iodine (I) (space group P2/c, #13), +2% (001) biaxial strain, out-of-plane dimension fixed
functional: rVV10
remark: without LO-TO splitting
top optical phonon: 136 cm⁻¹
experimental value: unstrained I (Cmce): highest zone-centre phonon 189.3 cm⁻¹ (Raman spectroscopy)

Ba3Zr2PbO9 (space group P-3m1), -0.75% biaxial strain in the (0001) plane
functional: r²SCAN
remark: without LO-TO splitting
top optical phonon: 786 cm⁻¹